Experimentally, bulk CsBr (Pm-3m) has a band gap of 7.3 eV.
Task: estimate the HSE06@PBE result for the (110) surface of CsCl-type CsBr (Pm-3m) (12.0 Å film).
Answer: calculated lowest direct bandgap 5.057 eV

Task: estimate the MS2 result for the point defect Vac_Mg[0] (6-fold site) in trigonal magnesium phosphide (P-3m1, no. 164) (calculated in a cell of 30 atoms) (remark: doubtful: the moment doesn't fit the electron count, so bands are partly filled on this k-mesh).
Answer: M_tot per cell 0.956 μ_B and highest spin moment of any atom 0.045 μ_B

Q: What does PBEsol give for the point defect P_O in rhombohedral aluminum oxide (R-3, no. 148) (1 out of 24)?
A: The M_tot per cell is 1 μ_B and the highest spin moment of any atom is 0.320 μ_B.

Task: estimate the PBEsol result for the point defect Vac_Zn[0] (6-fold site) in cubic Ti3Zn3N (Fd-3m, no. 227) (pure-element reservoirs, 28-atom supercell).
Answer: defect formation energy 1.70 eV